Calculated properties

| Compound | Symmetry | System | Method | Remark | Mean electron effective mass [electron masses] | experiment |
|---|---|---|---|---|---|---|
| In3BP4 | P-43m | - | PBE | - | 0.28 | - |
| wurtzite BP | - | - | GLLB-SC | - | 0.35 | BP (zincblende, F-43m): electron mass = 0.67 m_e (300 K) |
| O$_4$SiSn | I4$_1$/amd, No. 141 | - | PBE | - | 0.26 | - |
| B4 MgSe | - | +2% (0001) biaxial strain | PBE | - | 0.19 | - |
| BeS$_2$Zn | P$\bar{4}$m2, No. 115 | uniaxial [001] strain of -3.6%, laterally clamped | PBE | - | 0.52 | - |
| half-Heusler LiPZn | - | - | r2SCAN | - | 0.32 | - |
| Pb2MgS3 | P-3m1 | - | PBEsol | - | 0.27 | - |
| cubic AlAs | - | at 1.5 gigapascals | PBEsol | - | 0.30 | AlAs (F-43m) at ambient pressure: electron mass = 0.71 m_e (density-of-states, X minimum) |
| B3 BeTe | - | - | TASK | - | 0.34 | - |
| diamond (C) | - | +1% (001) biaxial strain | LDA | - | 0.40 | unstrained C (diamond, Fd-3m): electron mass = 0.386 m_e (single crystal, conductivity, time-resolved cyclotron resonance) |
| sphalerite-type CdSe | - | biaxially strained by +2.4% in the (111) plane, cell otherwise fixed | rSCAN | - | 0.09 | CdSe (F-43m): electron mass = 0.119 m_e (film, doped, 10.5 nm, 4.2 K, cyclotron resonance) |
| ilmenite CdO$_3$Ti | R$\bar{3}$, No. 148 | - | LDA | - | 2.09 | - |
| B1 CaSe | - | - | PBEsol | - | 0.37 | - |
| zinc-blende AsB | - | -0.8% (111) biaxial strain | MS2 | - | 0.30 | - |
| InAl2SbAs2 | I-4m2 | - | PBEsol | - | 0.07 | - |
| Al$_2$NP | Pmc2$_1$, No. 26 | - | WC | - | 0.24 | - |
| B$_2$PSb | P$\bar{4}$m2, No. 115 | at 2 gigapascals | LDA | - | 0.31 | - |
| fluorite CdF2 | Fm-3m | at 3 GPa | WC | - | 0.37 | CdF2 (Fm-3m) at ambient pressure: electron mass = 0.4 m_e |
| zinc-blende InP | F$\bar{4}$3m, No. 216 | at 4 gigapascals | PBE | - | 0.06 | InP (F-43m) at ambient pressure: electron mass = 0.075 m_e (300 K) |
| ClKO$_3$ phase II | - | - | r2SCAN | - | 1.05 | - |
| wurtzite SeZn | P6$_3$mc, No. 186 | - | PBE | - | 0.09 | SeZn (F-43m): electron mass = 0.16 m_e (zone-centre band edge, estimated for 0 K) |
| wurtzite SZn | - | - | PBEsol | - | 0.17 | electron mass = 0.28 m_e (experimental value quoted from Madelung's 1992 compilation) |
| HfSe$_4$Si | I4$_1$/amd, No. 141 | - | r2SCAN | - | 0.22 | - |
| Cd$_2$HgSSe$_2$ | I$\bar{4}$m2, No. 119 | - | PBEsol+D3 | doubtful: the gap is so narrow that the bands may be inverted | 0.03 | - |